[DFT (r2SCAN)] InMgLa6 in Fm-3m: density ρ = 6.08 g/cc, decomposition energy ΔEd (compound minus competing phases) = 28 meV per atom, cohesive energy = 3.67 eV per atom, DOS(EF) = 1.23 per eV per atom
[G0W0 with spin-orbit coupling] CdNa4P2 in Pmn2_1: computed Eg = 0.92 eV
[r²SCAN+rVV10] P2O3 (010) in P2_1/c: E_surf = 0.14 J/m2
[G0W0@r²SCAN (with r²SCAN's spin-orbit coupling added)] SnNa2Cl4 in Fmm2: smallest direct bandgap in single-shot GW (G₀W₀) with spin–orbit effects = 3.87 eV, computed ΔEg (direct minus fundamental, SOC-corrected G0W0) = 0.01 eV
[perturbation theory (r²SCAN)] pyrite-type PtP2 in Pa-3, temperature: 600, bands: hse06, carriers: electrons, doping: 21: high-frequency dielectric constant ε∞ used in the AMSET calculation = 17.2
[r²SCAN+U] Pt12FeO16 in Fm-3 (remark: the magnetic order is undecided): max. atomic moment = 4.02 μB, magnetic polarization J = 0.16 T, magnitude of the spin polarisation P at the Fermi energy = 5 %, E(lowest non-FM order) − E(FM) = 0.0 meV per magnetic atom
[DFT (r2SCAN)] TaNb6Al in R-3m, (01-12) surface: E_surf = 2.54 J/m2
[Boltzmann equation in r²SCAN+U] Cu3BO3 in R-3c, temperature: 300: mean phonon thermal conductivity κph at 300 K calculated using r2SCAN with a Hubbard U correction = 2.80 W/m-K, minimum over directions of the lattice thermal conductivity κl at 300 K from Boltzmann transport using r2SCAN with a Hubbard U correction = 1.31 W/m-K, r2SCAN+U Boltzmann-transport phonon thermal conductivity anisotropy factor (highest/lowest direction) at T = 300 K = 2.70, average phonon linewidth-to-frequency ratio at 300 K from the Boltzmann transport equation with r2SCAN+U = 7.10 %, relative contribution of phonon coherences to the lattice thermal conductivity at 300 K (BTE, r2SCAN+U) = 24.00 %
[DFT (r2SCAN)] V2MoSi in P42/mmc, (112) surface: electron work function = 3.95 eV
[r²SCANh] Ti2BiNaO2F8 in C2: electronic contribution to the dielectric constant = 3.00, frequency of the softest optical mode at the Brillouin-zone center = -129 cm-1, ω_max(Γ) with LO–TO splitting = 918 cm-1
[DFT-PBEsol] SrNi2Ge in P63/mmc, (10-13) surface, no spin: electron work function = 3.47 eV
[r²SCAN+rVV10] Rh2Sn3S3 in R-3: density ρ = 6.62 g/cc, decomposition energy ΔEd (compound minus competing phases) = -48 meV per atom, cohesive energy = 4.56 eV per atom
[DFT (r2SCAN)] Ga3Nb in I4/mmm: net spin moment = 0.00 μ_B/atom
[r²SCAN+U] NiCs5O4 in Pbca: density ρ = 4.92 g/cc, decomposition energy ΔEd (compound minus competing phases) = 33 meV per atom
[r²SCAN+rVV10] SnTiCl6 in R-3: computed Eg = 1.18 eV
[r²SCAN, from the optical spectrum] Li5Ge3 in P63/mcm: intraband plasma frequency = 3.20 eV
[DFT (r2SCAN)] tetragonal YC2 in I4/mmm: formation energy = -0.36 eV per atom; vs experimental value: formation enthalpy -26 kcal/mol (298.15 K)
[DFT (r2SCAN)] rock-salt ScP in Fm-3m: volume = 18.8 Å³/atom; vs experimental value: volume 18.74 Å³/atom (diffraction)
[DFT (r2SCAN)] CaCuPt2O6 in Cmmm: net spin moment = 0.00 μ_B/atom
[HSE06+D3] GaKSe2 in I-4m2: computed minimum direct band gap = 2.36 eV, computed electronic band gap Eg with SOC included = 2.10 eV, density ρ = 4.44 g/cc, decomposition energy ΔEd (compound minus competing phases) = 51 meV per atom
[the bands' velocities (r²SCAN, with PBEsol's spin-orbit correction)] Cu4HfSi2 in P4_2/mnm: r2SCAN plasma energy including any spin-orbit correction = 4.19 eV
[hybrid DFT (HSE06)] Sm3BiO3 in P42/mnm (remark: 4f levels left out): computed minimum direct band gap = 0.84 eV
[r²SCAN+rVV10] Cd8Mg2Sb3As17 in C2: formation energy = -0.17 eV per atom
[DFT (r2SCAN)] V2TiB6 in Cmmm: ρph(300 K) along the best-conducting direction (r2SCAN) = 10.00 μΩ·cm, r2SCAN electrical resistivity anisotropy ratio (max/min) = 1.20, phonon contribution to the resistivity at 77 K (Ziman formula, r2SCAN meta-GGA) = 0.45 μΩ·cm, temperature coefficient of resistivity (TCR) due to electron-phonon scattering at 300 K, calculated with r2SCAN = 0.495 % per K, electron transport lifetime τtr at 300 K (Drude model, r2SCAN) = 15.2 fs, ħω_p (r²SCAN) = 5.36 eV